Formula; Space group; Functional; Bandgap Eg minus estimated Ce³⁺ emission energy Eem [eV]
Ca2P2Se6; P21/c; derived from HSE06, and from an estimate of Ce³⁺'s light (PBEsol ΔSCF and a learned potential's force constants, scaled to measurement); 0.73